First-principles data

Formula & Space group & experiment & Functional & Remark & Result \\
\hline
Co3Pt2Ni2 & I4/mmm & - & PET-OMat-S (machine-learned potential) & - & shear modulus (Hill average) 94.63 GPa; Young's modulus (Hill average) 245.3 GPa; elastic constant C11 355.0 GPa; elastic constant C12 105.6 GPa; elastic constant C13 160.8 GPa; elastic constant C33 249.7 GPa \\
AsGa$_5$Sb$_4$ & R3m, #160 & - & PET-OMAD-S (machine-learned potential) & - & shear modulus (Hill average) 27.70 GPa; Young's modulus (Hill average) 70.34 GPa; elastic constant C11 92.69 GPa; elastic constant C12 32.23 GPa; elastic constant C13 26.79 GPa; elastic constant C33 101.7 GPa \\
CoMn$_2$Ni & P4/mmm, #123 & - & MACE-MPA-0 (machine-learned potential) & - & shear modulus (Hill average) 82.82 GPa; Young's modulus (Hill average) 212.2 GPa; elastic constant C11 215.6 GPa; elastic constant C12 143.0 GPa; elastic constant C13 125.9 GPa; elastic constant C33 231.2 GPa \\
Ag$_3$Co$_3$Cu$_3$InPd$_2$ & P3m1, #156 & - & MACE-MPA-0 (machine-learned potential) & - & shear modulus (Hill average) 31.33 GPa; Young's modulus (Hill average) 84.84 GPa; elastic constant C11 145.8 GPa; elastic constant C12 79.12 GPa; elastic constant C13 66.33 GPa; elastic constant C33 155.8 GPa \\
As$_3$N$_5$ & Imm2, #44 & - & SevenNet-0 (machine-learned potential) & - & shear modulus (Hill average) 54.27 GPa; Young's modulus (Hill average) 129.1 GPa; highest zone-centre vibration of the computed cell 882.8 cm⁻¹; Poisson's ratio (Hill average) 0.190; longitudinal speed of sound in a polycrystal 5.275 km/s; transverse speed of sound in a polycrystal 3.265 km/s \\
O$_2$Pt$_2$SSe & Pm, #6 & - & rVV10 & - & shear modulus (Hill average) 44.51 GPa; Young's modulus (Hill average) 113.1 GPa; energy of mixing from PtOSe and PtOS in the P3m1 structure 0.009 meV/atom \\
ClF$_3$Na$_4$ & Pm$\bar{3}$m, #221 & - & MACE-MPA-0 (machine-learned potential) & - & shear modulus (Hill average) 18.75 GPa; Young's modulus (Hill average) 47.83 GPa; Poisson's ratio (Hill average) 0.275; longitudinal speed of sound in a polycrystal 5.113 km/s; transverse speed of sound in a polycrystal 2.847 km/s; elastic Debye temperature 370.4 K \\
c-silicon & - & shear modulus 65 GPa (single crystal, approximate), Young's modulus 170 GPa (single crystal, LSI chip), C11 165.7 GPa (single crystal, 293 K, ultrasonic), C12 63.94 GPa (diamond, single crystal), C44 79.51 GPa (single crystal, 298 K, pure, ultrasonic), Poisson's ratio 0.223 (isotropic average of measured elastic constants) & AM05 & - & shear modulus (Hill average) 62.16 GPa; Young's modulus (Hill average) 152.5 GPa; elastic constant C11 156.4 GPa; elastic constant C12 61.10 GPa; elastic constant C44 74.26 GPa; Poisson's ratio (Hill average) 0.226 \\
AlCuGa & F$\bar{4}$3m, #216 & - & PET-OMat-S (machine-learned potential) & - & shear modulus (Hill average) 31.48 GPa; Young's modulus (Hill average) 84.06 GPa; elastic constant C11 116.7 GPa; elastic constant C12 68.97 GPa; elastic constant C44 37.91 GPa; Poisson's ratio (Hill average) 0.335 \\
GePd$_2$Si & Pmn2$_1$, #31 & - & PET-OMat-S (machine-learned potential) & - & shear modulus (Hill average) 44.80 GPa; Young's modulus (Hill average) 121.0 GPa \\
Ni$_4$Rh & Immm, #71 & - & MACE-MPA-0 (machine-learned potential) & - & shear modulus (Hill average) 96.02 GPa; Young's modulus (Hill average) 251.0 GPa; highest zone-centre vibration of the computed cell 234.4 cm⁻¹; Poisson's ratio (Hill average) 0.307; longitudinal speed of sound in a polycrystal 6.003 km/s; transverse speed of sound in a polycrystal 3.167 km/s \\
Al$_4$AsP$_3$ & P$\bar{4}$3m, #215 & - & PET-MAD-S 1.6+D3(BJ) (machine-learned potential) & - & shear modulus (Hill average) 45.74 GPa; Young's modulus (Hill average) 115.0 GPa; highest zone-centre vibration of the computed cell 429.5 cm⁻¹; energy of mixing from AlAs and AlP in the F-43m structure 5.421 meV/atom; Poisson's ratio (Hill average) 0.257; Vickers hardness (empirical estimate) 6.907 GPa \\
Ge$_2$MgO$_6$Zn & R3, #146 & - & MACE-MPA-0 (machine-learned potential) & - & shear modulus (Hill average) 72.69 GPa; Young's modulus (Hill average) 189.2 GPa; elastic constant C11 324.0 GPa; elastic constant C12 133.6 GPa; elastic constant C13 74.47 GPa; elastic constant C33 246.3 GPa \\
GeSSnTe & R3m, #160 & - & PBEsol & - & shear modulus (Hill average) 29.66 GPa; Young's modulus (Hill average) 73.14 GPa; elastic constant C11 98.28 GPa; elastic constant C12 26.25 GPa; elastic constant C13 30.21 GPa \\
Ge$_6$SiSn$_5$ & P31m, #157 & - & PBE & doubtful & shear modulus (Hill average) 30.94 GPa; Young's modulus (Hill average) 76.58 GPa; Poisson's ratio (Hill average) 0.238; Vickers hardness (empirical estimate) 4.672 GPa; longitudinal speed of sound in a polycrystal 4.178 km/s; transverse speed of sound in a polycrystal 2.451 km/s \\
Ca$_3$GeO & Imma, #74 & - & PBEsol & - & shear modulus (Hill average) 36.88 GPa; Young's modulus (Hill average) 92.46 GPa; Poisson's ratio (Hill average) 0.253; longitudinal speed of sound in a polycrystal 5.730 km/s; transverse speed of sound in a polycrystal 3.294 km/s; elastic Debye temperature 398.6 K \\
zinc blende gallium antimonide & F$\bar{4}$3m, #216 & shear modulus 34 GPa (polycrystal, 298 K), Young's modulus 76 GPa (cubic, 298 K), C11 88.5 GPa (ZnS type, single crystal, adiabatic), C12 40.23 GPa (single crystal, 300 K), C44 43.2 GPa (cubic), Poisson's ratio 0.3 (sphalerite) & LDA & - & shear modulus (Hill average) 32.47 GPa; Young's modulus (Hill average) 81.42 GPa; elastic constant C11 85.58 GPa; elastic constant C12 39.93 GPa; elastic constant C44 41.11 GPa; Poisson's ratio (Hill average) 0.254 \\
Au$_5$CuSn$_6$ & R$\bar{3}$, #148 & - & SevenNet-l3i5 (machine-learned potential) & - & shear modulus (Hill average) 15.10 GPa; Young's modulus (Hill average) 42.33 GPa; elastic constant C11 89.07 GPa; elastic constant C12 62.61 GPa; elastic constant C13 60.04 GPa; elastic constant C33 99.16 GPa \\
cubic cesium cadmium chloride & - & - & RPBE & - & shear modulus (Hill average) 13.20 GPa; Young's modulus (Hill average) 34.26 GPa; elastic constant C11 51.33 GPa; elastic constant C12 16.66 GPa; elastic constant C44 10.99 GPa; Poisson's ratio (Hill average) 0.298 \\
AlGaIrRu & P4mm, #99 & - & PET-OMat-S (machine-learned potential) & - & shear modulus (Hill average) 103.7 GPa; Young's modulus (Hill average) 267.1 GPa; elastic constant C11 351.1 GPa; elastic constant C12 139.1 GPa; elastic constant C13 141.3 GPa; elastic constant C33 351.0 GPa \\
CHfN$_2$Nb$_2$ & P$\bar{3}$m1, #164 & - & PET-MAD-S 1.6 (machine-learned potential) & - & shear modulus (Hill average) 122.3 GPa; Young's modulus (Hill average) 317.9 GPa; elastic constant C11 432.6 GPa; elastic constant C12 180.0 GPa; elastic constant C13 195.4 GPa; elastic constant C33 375.2 GPa \\
Al$_3$InP$_4$ & P$\bar{4}$3m, #215 & - & GFN1-xTB (tight binding) & - & shear modulus (Hill average) 31.21 GPa; Young's modulus (Hill average) 81.42 GPa; energy of mixing from AlP and InP in the F-43m structure -133.0 meV/atom; Poisson's ratio (Hill average) 0.304; Vickers hardness (empirical estimate) 4.712 GPa; longitudinal speed of sound in a polycrystal 6.154 km/s \\
TiTaC & P3m1 & - & PET-OMat-S (machine-learned potential) & doubtful: the cell is unstable against strain in DFT & shear modulus (Hill average) 83.24 GPa; Young's modulus (Hill average) 216.8 GPa; elastic constant C11 375.2 GPa; elastic constant C12 90.19 GPa; elastic constant C13 87.06 GPa; elastic constant C33 363.0 GPa \\
AlGa3P4 & P-43m & - & GFN1-xTB (tight binding) & - & shear modulus (Hill average) 38.14 GPa; Young's modulus (Hill average) 96.74 GPa; elastic constant C11 104.9 GPa; elastic constant C12 51.92 GPa; elastic constant C44 48.68 GPa \\
CdCl$_6$Ti & C2, #5 & - & LDA & - & shear modulus (Hill average) 7.67 GPa; Young's modulus (Hill average) 20.01 GPa; Poisson's ratio (Hill average) 0.304 \\
HfTiBN & R3m & - & PET-OMat-S (machine-learned potential) & - & shear modulus (Hill average) 116.6 GPa; Young's modulus (Hill average) 295.0 GPa; elastic constant C11 337.9 GPa; elastic constant C12 150.4 GPa; elastic constant C13 134.0 GPa; elastic constant C33 372.3 GPa \\
Si$_6$Ta$_2$V & C222, #21 & - & PET-MAD-S 1.6 (machine-learned potential) & - & shear modulus (Hill average) 138.8 GPa; Young's modulus (Hill average) 327.2 GPa \\
In3Ga2P5 & Imm2 & - & GFN1-xTB (tight binding) & - & shear modulus (Hill average) 31.96 GPa; Young's modulus (Hill average) 83.40 GPa; highest zone-centre vibration of the computed cell 360.6 cm⁻¹; Poisson's ratio (Hill average) 0.304; Vickers hardness (empirical estimate) 4.827 GPa; longitudinal speed of sound in a polycrystal 5.120 km/s \\
SnGe2O6 & C2 & - & rigid-ion Morse (force field) & - & shear modulus (Hill average) 13.48 GPa; Young's modulus (Hill average) 27.25 GPa; highest zone-centre vibration of the computed cell 1010 cm⁻¹; Poisson's ratio (Hill average) 0.011; longitudinal speed of sound in a polycrystal 2.731 km/s; transverse speed of sound in a polycrystal 1.920 km/s \\
CdSe$_4$Zn$_3$ & P$\bar{4}$3m, #215 & - & PET-OMAD-S+D3(BJ) (machine-learned potential) & - & shear modulus (Hill average) 24.29 GPa; Young's modulus (Hill average) 64.73 GPa; elastic constant C11 84.08 GPa; elastic constant C12 54.52 GPa; elastic constant C44 33.88 GPa; Poisson's ratio (Hill average) 0.332 \\
NiPdSi$_2$ & P2$_1$/m, #11 & - & PET-OMat-S (machine-learned potential) & - & shear modulus (Hill average) 54.56 GPa; Young's modulus (Hill average) 146.2 GPa \\
Cd$_3$Hg$_3$S$_2$Se$_4$ & P3m1, #156 & - & PET-OMat-S (machine-learned potential) & - & shear modulus (Hill average) 15.05 GPa; Young's modulus (Hill average) 40.66 GPa; elastic constant C11 66.36 GPa; elastic constant C12 38.37 GPa; elastic constant C13 30.66 GPa; elastic constant C33 75.69 GPa \\